Computed values

DFT-HSE06 run on YMnIrGe2 in F222 finished: DOS within ~0.4 eV of E_F = 0.348 states/eV per atom, spin polarization near the Fermi level = 36.62 %, highest spin moment of any atom = 4.004 Bohr magnetons
DFT-r2SCAN run on Lu2TiO5 in Cmcm finished: theoretical density = 7.154 g cm⁻³, avg. NN distance r_NN = 2.012 Å, lattice parameter a = 4.001 Å, cell length b = 10.75 Å, c = 10.31 Å, average nearest-neighbor distance at the 6-coordinate Lu site = 2.209 Å
DFT-r2SCAN run on SnCd2SSe2 in P3m1 (remark: doubtful: the gap is so narrow that the bands may be crossed or inverted) finished: computed bandgap energy = 0.03 eV
SCAN run on Al4PAs3 in Amm2 finished: conduction-band effective mass = 0.31 m_0
HISS run on K2TeO4 in I4/mmm finished: computed minimum vertical band gap = 4.802 eV
HISS run on Cd2Sn2P3Sb in C2, (010)-plane biaxial strain: +4.5% finished: computed bandgap energy = 0.77 eV
DFT-PBEsol run on Si3GeO8 in C2 finished: compression modulus = 14 GPa
DFT-PBEsol run on Cu2GaScTe4 in I-4 finished: theoretical density = 5.552 g cm⁻³, avg. NN distance r_NN = 2.597 Å, lattice parameter a = 6.048 Å, c = 12.30 Å, average nearest-neighbor distance at the 4-coordinate Sc site = 2.776 Å
DFT-r2SCAN run on HfZr2Co3Zn3In3 in Imm2, +1.5% biaxial strain parallel to (001), zero out-of-plane strain finished: avg. NN distance r_NN = 2.761 Å, minimum first-shell coordination distance d_min of Hf = 2.744 Å, first-shell Hf bond distance (max.) = 2.762 Å
r2SCAN+D3(BJ)-ATM run on hexagonal titanium diboride finished: DOS within ~0.4 eV of E_F = 0.133 states/eV per atom, direction-averaged Drude plasma frequency = 3.734 eV, bare in-plane plasma frequency ω_p,ab = 3.831 eV, ρ × λ (directional average) = 22.49 10⁻¹⁶ Ω m², resistivity–mean free path product in the basal plane = 20.66 10⁻¹⁶ Ω m², ρλ product along [001] = 27.35 10⁻¹⁶ Ω m²
PET-MAD-S 1.6 (machine-learned potential) run on Na3WO3F3 in R3 finished: mean atomic volume = 13.2 Å³/atom
DFT-HSE06 run on monoclinic copper germanium sulfide, (001)-plane biaxial strain: -0.75% finished: computed bandgap energy = 1.36 eV [expt.: unstrained Cu2GeS3 (Cc): band gap 1.65 eV (powder, 295 K, quantum-efficiency edge)]
TASK run on RbPN2 in Fd-3m finished: conduction-band effective mass = 0.39 m_0
PET-OMAD-S (machine-learned potential) run on BaRu in P63/mmc finished: mean atomic volume = 29.0 Å³/atom
DFT-HSE06 run on AgSn2 in Fm-3m finished: mean atomic volume = 25.6 Å³/atom
r2SCAN+SOC run on LaMo2Ge2C in P4/mmm finished: mean atomic volume = 17.0 Å³/atom